Simulation summary

The (010) surface of barium magnesium tetrafluoride (space group Cmc2_1) (t_film = 14.6 Å) was studied in HSE12, where its calculated bandgap equals 9.1 eV. When bulk BaMgF4 (Cmc21) is measured, the optical gap is 9.5 eV (absorption onset from transmission and excitation spectra).
Ga5P3As2 (space group Imm2) was studied in mTASK, where its calculated bandgap equals 2.2 eV. In the lab, GaAs0.4P0.6 (alloy, F-43m) shows a band gap of 2.1 eV (300 K).
Within HSE06, the (010) surface of Ge6SiC (space group Cm) (9.4 Å film) is found to have a calculated bandgap of 0.4 eV.
The (10-11) surface of PtAg2 (space group P-3m1) (t_film = 9.2 Å) was studied in HSE06, where its calculated bandgap equals 0.0 eV.
Within HSE06, the (110) surface of WRu3CoSi5 (space group P4mm) (t_film = 8.2 Å) is found to have a calculated bandgap of 0.0 eV.
Within HSE06, Zr8NO2 (space group P-3m1) is found to have a calculated bandgap of 0.0 eV.
Within LDA, BaGa2Si2 (space group Cmcm) is found to have a calculated bandgap of 0.0 eV.
NaLi2Ca6N3Te3 (space group C2/m) was studied in HSE12s, where its calculated bandgap equals 1.3 eV.
ordered Sr2.5Ca0.5Zn2 (space group P4/mmm) was studied in LDA, where its calculated bandgap equals 0.0 eV.
Within LDA, CsHg2GaSe4 (space group I222) is found to have a calculated bandgap of 1.5 eV.
NiPtO3 (space group R-3) was studied in GGA-PBEsol (remark: not the ground state), where its calculated bandgap equals 0.4 eV.
The (100) surface of SrMgGaGe2 (space group I-4m2) (t_film = 6.5 Å) was studied in rev-vdW-DF2, where its calculated bandgap equals 0.0 eV.
The (110) surface of zinc telluride (t_film = 12.8 Å) was studied in HSE06@PBE, where its calculated bandgap equals 2.5 eV. When bulk ZnTe (F-43m) is measured, the band gap is 2.26 eV (bulk).
The (110) surface of Ba8ZnGa2 (space group C2/m) (t_film = 16.4 Å) was studied in HSEsol, where its calculated bandgap equals 0.0 eV.
Within GGA-PBEsol, KTlS (space group P2_1/m) is found to have a calculated bandgap of 1.4 eV.
Within OFR2, Ta4Ru (space group I4/m) is found to have a calculated bandgap of 0.0 eV.